{"formula": "Sr4Zr3O10", "sg": "Fmm2", "xc": "DFT-HSE06", "calculated bandgap energy [eV]": 4.85}
{"formula": "Ca3Bi2Te6", "sg": "R-3m", "xc": "r2SCANh", "calculated bandgap energy [eV]": 1.71}
{"formula": "BaSi4O9", "sg": "P-6c2", "xc": "DD-r2SCANH with spin-orbit coupling", "calculated bandgap energy [eV]": 8.27}
{"formula": "AuBr2", "sg": "P-1", "xc": "DFT-HSE06", "calculated bandgap energy [eV]": 1.14}
{"formula": "CuGeAsS", "sg": "Pca21", "xc": "DFT-HSE06", "calculated bandgap energy [eV]": 1.00}
{"formula": "Na2PdC2", "sg": "P-3m1", "xc": "DFT-HSE06", "calculated bandgap energy [eV]": 1.50, "observed": "smallest direct gap 2.09 eV (powder, diffuse reflectance)"}
{"formula": "Sr3CdO4", "sg": "Pm-3m", "xc": "r2SCANh", "calculated bandgap energy [eV]": 1.85}
{"formula": "V2As24O41", "sg": "P222", "xc": "DFT-HSE06", "calculated bandgap energy [eV]": 3.27}
{"formula": "La2InTe", "sg": "Cmcm", "xc": "DFT-HSE06", "calculated bandgap energy [eV]": 0.00}
{"formula": "BaMg5Bi4", "sg": "P-3m1", "xc": "DFT-HSE06", "remark": "without spin-orbit coupling", "calculated bandgap energy [eV]": 0.59}
{"formula": "ZrOTe", "sg": "P4/nmm", "xc": "r2SCAN+rVV10", "calculated bandgap energy [eV]": 0.84}
{"formula": "Sr3GeBr2", "sg": "Immm", "xc": "DFT-HSE06", "calculated bandgap energy [eV]": 0.47}